First-principles data

r²SCAN+rVV10 gives the (010) surface of In3AlP4 in Cm (10.3 Å film) an E_vac − E_CBM of 4.19 eV.
DFT (PBEsol) gives an isolated sheet of In3AlGa2S6 (remark: doubtful: the cell and its end members may not have kept one structure) an enthalpy of mixing from the two-dimensional end members InGaS2 and InAlS2 of the same structure type of -2.585 meV atom⁻¹.
r²SCAN+D3(BJ)-ATM gives the (010) facet of monoclinic Si4CGe3 in Cm (9.2 Å film) a work function Φ of 4.84 eV.
DFT (PBE) gives phosphorus at the carbon position (P_C) in orthorhombic HfTiCSi in Pmc21 (1 in 8) a unit cell dimension a of 3.387 Å, a cell parameter along the b axis of 4.824 Å, a c lattice constant of 6.644 Å, an average distance from the dopant site to its 2 nearest neighbors of 2.320 Å and a change in cell volume per atom of 2.450 %.
DFT (PBEsol) gives a (110)-oriented slab of BSb (about 8 Å thick) a calculated minimum vertical band gap of 0.908 eV.
DFT-LDA gives the (10-10) facet of wurtzite H4NF (3.8 Å film) an ionisation energy of 7.08 eV.
LDA (VWN) gives the (111) facet of Cu3Au-type TiZn3 (8.9 Å film) a calculated energy band gap of 0.00 eV.
Measurements on Mo0.25W0.75S2 (alloy, P63/mmc) find an optical gap of 1.9 eV (1 layer, reflectance contrast at room temperature). DFT-LDA predicts that phosphorus at the sulfur position (P_S) (site 2 of 4) in orthorhombic W3MoS8 in Pmm2 (1 in 16) has a calculated widest band gap in the vicinity of the Fermi level of 0.418 eV and a calculated electronic gap between occupied and empty levels of 0.000 eV.
DFT (PBEsol) gives a neutral S vacancy (next to 2 Cd and 2 Mg) in MgCd5S3Te3 in Pm (24-atom cell, from the pure elements) (remark: doubtful: it includes the strain energy of another functional's geometry) an E_f of 3.44 eV.
DFT (PBE) predicts that the (110) surface of Sc2Ta2GaAs in F222 (4.5 Å film) has a work function Φ of 3.83 eV.
DFT (PBE) gives gallium at the zinc position (Ga_Zn) (site 4 of 5) in trigonal MgZn5O6 in P3m1 (20% Ga) a calculated electronic gap between occupied and empty levels of 0.000 eV.
DFT (PBEsol) predicts that a neutral Ge-on-Si antisite (site 3 of 3) in Ge3Si5 in C2/c (32-atom cell, Si-rich) (remark: doubtful: it includes the strain energy of another functional's geometry) has an E_f of -0.07 eV.
DFT (PBE) gives trigonal Ti3W3Al2C4 in P-3m1 an electronic density of states near the Fermi level (within about 0.4 eV) of 0.357 states/eV per atom.
When bulk Li2GeO3 (Cmc21) is measured, the optical gap is 6.0 eV. PBE+D3 gives the (100) surface of Li2GeO3 in Cmc21 (4.8 Å film) a calculated minimum vertical band gap of 3.719 eV.
HSE06@PBE gives the (11-20) surface of InAlSb2 in R3m (6.8 Å film) an ionisation energy of 5.04 eV.
Experimentally, Cu (Fm-3m) has a mean surface energy of 1.65 J/m². DFT (PBE) gives the (0001) facet of hcp Cu (8.2 Å film) (remark: doubtful: it includes the strain energy of another functional's geometry) an E_surf of 1.30 J/m2.
When Y2O3 (cubic bixbyite, Ia-3) is measured, the optical gap is 5.71 eV (powder, diffuse reflectance). HSE06 hybrid DFT predicts that rhombohedral Y2O3 in R-3c has a calculated widest band gap in the vicinity of the Fermi level of 6.037 eV and a calculated electronic gap between occupied and empty levels of 6.037 eV.
r²SCAN+rVV10 gives Ca6SnGeO2 in Fm-3m (remark: doubtful: it includes the strain energy of another functional's geometry) an energy relative to the composition-weighted average of Ca3SnO and Ca3GeO in their Pm-3m forms of 5.394 meV atom⁻¹.
DFT (PBEsol) predicts that the (101) facet of tetragonal ScMo2Ga4 in I4/mmm (4.1 Å film) has a work function Φ of 4.55 eV.
DFT (PBEsol) predicts that the (10-10) facet of rhombohedral AgLiCl2 in R-3m (5.4 Å film) has an E_vac − E_CBM of 3.52 eV.
DFT (PBEsol) predicts that the (100) facet of tetragonal Nb3Ga2 in P4/mbm (6.9 Å film) (remark: doubtful: it includes the strain energy of another functional's geometry) has an E_surf of 2.74 J/m2.
DFT (PBE) predicts that a sheet of WS2 has an E_vac − E_CBM of 3.70 eV.
DFT-LDA predicts that a neutral vacancy on the platinum sublattice (V_Pt) in tetragonal PtNiCuAl3 in P4mm (24-atom cell, from the pure elements) (remark: doubtful: it includes the strain energy of another functional's geometry) has an E_f of 1.61 eV.
DFT (PBE) gives orthorhombic MoW5 in Cmmm a cell volume per atom of 16.1 Å³ per atom.
DFT (PBE) gives trigonal Ge4Si3C in P3m1 a unit cell dimension a of 3.798 Å and a c lattice constant of 12.60 Å.
r2SCAN meta-GGA gives L12 Fe3Pt in Pm-3m (remark: doubtful) a mean magnitude of the group velocity on the Fermi surface of 3.210 10⁵ m/s.
r2SCAN meta-GGA gives a neutral nitrogen self-interstitial (N_i) in beta-Ge3N4 in P63/m (42-atom cell) a calculated widest band gap in the vicinity of the Fermi level of 1.640 eV and a calculated electronic gap between occupied and empty levels of 1.640 eV.
PET-MAD-S 1.6 (machine-learned potential) predicts that monoclinic TiMoW2Ge8 in Pm has an incompressibility of 148 GPa.
r²SCAN+SOC predicts that the (11-20) surface of La2Al2I in P63/mmc (8.7 Å film) has an electronic density of states near the Fermi level (within about 0.2 eV) of 0.657 states/eV per atom.
PET-OMat-S+D3(BJ) (machine-learned potential) predicts that phosphorus at the selenium position (P_Se) in rhombohedral Ga2TeSe in R3m (under -1.2% of biaxial strain in the (0001) plane (on the ordered crystal's own axes), 1 in 7) has an energy of substitution of 1.04 eV.
PET-MAD-S 1.6 (machine-learned potential) predicts that cubic Sn3Ge4C in P-43m has a ΔHf of 0.40 eV/atom.
DFT-LDA predicts that tetragonal Fe2CoNi in P4/mmm has a lowest ω_opt(Γ) (< 0 if imaginary) of 163.0 cm⁻¹.